DFT results

rhombohedral Hg2SeTe (R3m), +3% biaxial strain in the (10-10) plane, other dimensions held
functional: DFT-LDA
E(ε) − E(0): 18.28 meV/atom
avg. in-plane stress (+ = tension): 2.952 GPa

hexagonal Rb2ThF6 (P-62m)
functional: HSE06 hybrid DFT
computed minimum vertical band gap: 8.853 eV

rhombohedral AlNi (R-3m), +4.5% biaxial strain in the (0001) plane, other dimensions held
functional: EAM (force field)
E(ε) − E(0): 44.70 meV/atom
avg. in-plane stress (+ = tension): 10.84 GPa

monoclinic In5Al2N7 (C2)
functional: PBE0@PBE
computed bandgap energy: 2.14 eV

YInGa2O6 (R3)
functional: DFT (PBE)
computed bandgap energy: 2.57 eV

triclinic CaB2VO6 (P-1)
functional: PBE+U
unit cell dimension a: 4.794 angstrom
unit-cell edge length b: 4.811 angstrom
unit cell dimension c: 5.946 angstrom

Ca2MgF6 (Immm)
functional: PBE+D3(BJ)
computed minimum vertical band gap: 6.772 eV

beta-pearl ash (C2/c), +1.5% uniaxial strain along [010], other dimensions held
functional: r2SCAN meta-GGA
effective mass of electrons: 0.59 m_e

orthorhombic Zn3SeTe2 (Cmc21), +1.5% biaxial strain in the (001) plane
functional: Stillinger-Weber (force field)
mean atomic volume: 26.9 Å³ per atom

orthorhombic La3TiAl2O9 (Cmmm), -0.8% biaxial strain in the (001) plane
functional: DFT (PBEsol)
density of states within about 0.4 eV of the Fermi energy: 0.255 states/eV per atom
spin polarization ratio near the Fermi energy: 29.61 %
maximum spin magnetic moment on a single atom: 0.592 μ_B
E(ε) − E(0): 1.814 meV/atom
avg. in-plane stress (+ = tension): -2.964 GPa

seifertite (silicon(IV) oxide)
functional: DFT (PBEsol)
computed minimum vertical band gap: 5.627 eV
experiment: SiO2 (P42/mnm): optical gap 8.75 eV (single crystal, 290 K, optical absorption threshold)

rhombohedral ScGaO3 (R32)
functional: DFT (PBEsol)
computed minimum vertical band gap: 3.624 eV

trigonal Hf2Ti2AlN3 (P-3m1), at 4 GPa
functional: PW91
density of states within about 0.4 eV of the Fermi energy: 0.279 states/eV per atom

orthorhombic Na2NiO2 (Immm), +3% uniaxial strain along [100]
functional: B3LYP
computed bandgap energy: 3.65 eV

monoclinic Ba4HfSnO8 (C2/m)
functional: SevenNet-0 (machine-learned potential)
lowest Γ-point phonon frequency excluding acoustic modes (imaginary reported as negative): 70.26 cm⁻¹

trigonal Cu3Al (P-3m1), at 2 GPa
functional: DFT-LDA
density of states within about 0.2 eV of the Fermi energy: 0.278 states/eV per atom
Fermi-surface average of vF: 7.692 10⁵ m/s

MnP-type NiSi (Pnma)
functional: DFT (PBE)
density of states within about 0.4 eV of the Fermi energy: 0.289 states/eV per atom

rhombohedral CuInO2 (copper indium oxide) (R3m), +0.75% uniaxial strain along [11-20]
functional: DFT (PBE)
density of states within about 0.2 eV of the Fermi energy: 0.369 states/eV per atom
Fermi-surface average of vF: 1.699 10⁵ m/s
E(ε) − E(0): -0.347 meV/atom
uniaxial tensile stress (negative in compression): -0.540 GPa

LuAl3O6 (R-3)
functional: PBE+D3(BJ)
computed bandgap energy: 4.69 eV

rhombohedral Li2AuAgCd4 (R3m)
functional: PET-OMAD-S (machine-learned potential)
formation enthalpy: -0.24 eV atom⁻¹

wurtzite cadmium(II) telluride (P63mc), started as wurtzite
functional: DFT (PBEsol)
C33: 71.54 GPa
C44: 11.81 GPa
polycrystalline Poisson's ratio ν (Hill average): 0.351
longitudinal sound velocity vl (polycrystalline): 3.217 km s⁻¹
transverse acoustic velocity vT in polycrystalline form: 1.540 km s⁻¹
elastic-constant Debye temperature TD: 158.8 K
experiment: CdTe (F-43m): Debye temperature 164 K (from elastic constants); CdTe (zincblende, F-43m): Poisson's ratio 0.41, longitudinal speed of sound 3.35 km/s, transverse speed of sound 1.7 km/s (300 K)

tetragonal RuCuAl2 (P4/mmm), -1% biaxial strain in the (100) plane
functional: DFT (PBE)
remark: without LO-TO splitting
highest-frequency Γ mode without LO–TO splitting: 408 cm⁻¹

rhombohedral MgGeHf2O6 (R3)
functional: TPSS
directional harmonic mean hole mass ⟨1/mh*⟩⁻¹: 4.591 m_e

trigonal Rh3Si2 (P-3m1), -2% biaxial strain in the (0001) plane
functional: r2SCAN meta-GGA
out-of-plane strain ε⊥ for the (0001) orientation: 2.913 %

CsPbCl2Br perovskite (P4/mmm)
functional: DFT (PBE)
elastic-constant Debye temperature TD: 143.4 K

orthorhombic KLaHf2O6 (Amm2)
functional: HSE06 hybrid DFT
computed bandgap energy: 5.07 eV

cubic As (arsenic) (Pm-3m)
functional: PBE+D3(BJ)
longitudinal sound velocity vl (polycrystalline): 4.797 km s⁻¹
transverse acoustic velocity vT in polycrystalline form: 2.590 km s⁻¹
elastic-constant Debye temperature TD: 320.1 K
experiment: As (R-3m): Debye temperature 285 K (approximate value)

spinel mercury thiochromite, -3% uniaxial strain along [110], other dimensions held
functional: DFT (PBEsol)
average distance from each atom to its closest neighbor: 2.376 angstrom
d_min(S–first shell): 2.355 angstrom
distance from sulfur to the furthest atom in its first coordination sphere: 2.468 angstrom

TlI (thallous iodide), sheet, +1% biaxial strain in its plane
functional: DFT (PBEsol)
directional harmonic mean hole mass ⟨1/mh*⟩⁻¹: 0.298 m_e
E(ε) − E(0): 1.196 meV/atom
average in-plane stress (tensile positive): 0.320 N/m

cubic Hf3Cu (Pm-3m)
functional: DFT (PBEsol)
mean atomic volume: 18.6 Å³ per atom

GaSe (gallium monoselenide), sheet
functional: optB88-vdW
VBM depth below vacuum: 6.04 eV

CdHgSe2 (P3m1), +1.5% uniaxial strain along [1-100]
functional: DFT (PBE)
mean atomic volume: 30.5 Å³ per atom